{"formula": "CdZn7S6Se2", "sg": "P3m1", "case": "neutral Zn vacancy (site 4 of 7), 48-atom cell", "xc": "r2SCAN+rVV10", "remark": "doubtful: the moment doesn't fit the electron count, so bands are partly filled on this k-mesh", "calculated max. energy gap near EF [eV]": 1.673, "calculated HOMO-LUMO energy gap ΔEHL [eV]": 0.000}
{"formula": "Al5Ga3Sb8", "sg": "No. 160", "xc": "MS0", "calculated max. energy gap near EF [eV]": 0.750, "calculated HOMO-LUMO energy gap ΔEHL [eV]": 0.750}
{"formula": "Ti2CaSrN4", "sg": "No. 99", "xc": "MGGAC", "calculated max. energy gap near EF [eV]": 1.419, "calculated HOMO-LUMO energy gap ΔEHL [eV]": 1.419}
{"formula": "ilmenite-type NbLiO3", "case": "Hg_Li center, substitution level 1/8", "xc": "optB88-vdW", "calculated max. energy gap near EF [eV]": 2.782, "calculated HOMO-LUMO energy gap ΔEHL [eV]": 0.069, "experiment": "undoped NbLiO3 (R3c): band gap = 4.0 eV (approximate)"}
{"formula": "In7AlP8", "sg": "Fmm2", "case": "Te substituting for P (site 4 of 4), 12.5% Te", "xc": "mBEEF", "calculated max. energy gap near EF [eV]": 1.051, "calculated HOMO-LUMO energy gap ΔEHL [eV]": 0.000}
{"formula": "U3Pd3Sb4", "sg": "I-43d", "xc": "DFT-HSE06", "calculated max. energy gap near EF [eV]": 0.807, "calculated HOMO-LUMO energy gap ΔEHL [eV]": 0.807, "highest spin moment of any atom [μ_B]": 1.984}
{"formula": "famatinite-type Ga3InP4", "sg": "No. 121", "case": "neutral V_In center, cell size N_atoms = 32", "xc": "DFT-HSE06", "remark": "doubtful: the moment doesn't fit the electron count, so bands are partly filled on this k-mesh", "calculated max. energy gap near EF [eV]": 1.295, "calculated HOMO-LUMO energy gap ΔEHL [eV]": 0.000, "net spin magnetization integrated over the cell [μ_B]": 0.750, "highest spin moment of any atom [μ_B]": 0.089}
{"formula": "Cu2B2S3Se", "sg": "No. 5", "case": "Pd_Cu center, substitution level 1/8", "xc": "DFT (LDA)", "calculated max. energy gap near EF [eV]": 1.161, "calculated HOMO-LUMO energy gap ΔEHL [eV]": 0.000}
{"formula": "Al2SrAs2", "sg": "No. 166", "xc": "DFT-r2SCAN", "calculated max. energy gap near EF [eV]": 0.395, "calculated HOMO-LUMO energy gap ΔEHL [eV]": 0.395}
{"formula": "Sn2CdI6", "sg": "No. 12", "case": "neutral V_I center (next to 2 Cd and 1 Sn), cell size N_atoms = 27", "xc": "HSE06+D3(BJ)", "calculated max. energy gap near EF [eV]": 1.651, "calculated HOMO-LUMO energy gap ΔEHL [eV]": 0.000}
{"formula": "SnHfGe2O7", "sg": "C2", "xc": "HISS", "calculated max. energy gap near EF [eV]": 4.490, "calculated HOMO-LUMO energy gap ΔEHL [eV]": 4.490}
{"formula": "B4PAsSb2", "sg": "No. 25", "case": "neutral P_Sb center (site 1 of 2), cell size N_atoms = 64", "xc": "HSE12", "calculated max. energy gap near EF [eV]": 1.305, "calculated HOMO-LUMO energy gap ΔEHL [eV]": 1.305}
{"formula": "GaIn3As4", "sg": "No. 115", "xc": "r2SCAN0", "calculated max. energy gap near EF [eV]": 1.279, "calculated HOMO-LUMO energy gap ΔEHL [eV]": 1.279, "experiment": "In0.75Ga0.25As (alloy, F-43m): band gap = 0.57 eV (12 K, band-to-band photoluminescence peak)"}
{"formula": "antiferroelectric ZrPbO3", "case": "Ag_Pb center (8-fold site), substitution level 1/8", "xc": "DD-RSH-CAM", "calculated max. energy gap near EF [eV]": 2.965, "calculated HOMO-LUMO energy gap ΔEHL [eV]": 1.499, "net spin magnetization integrated over the cell [μ_B]": 1, "highest spin moment of any atom [μ_B]": 0.244}
{"formula": "Cd5PbS3Se3", "sg": "No. 8", "case": "neutral V_S center (next to 2 Cd and 2 Pb), cell size N_atoms = 36", "xc": "DFT-HSE06", "calculated max. energy gap near EF [eV]": 1.198, "calculated HOMO-LUMO energy gap ΔEHL [eV]": 1.198}
{"formula": "LuYLa2O6", "sg": "No. 14", "case": "S_O center (site 2 of 3), 8.33% S-doped", "xc": "DFT-HSE06", "calculated max. energy gap near EF [eV]": 5.279, "calculated HOMO-LUMO energy gap ΔEHL [eV]": 5.279}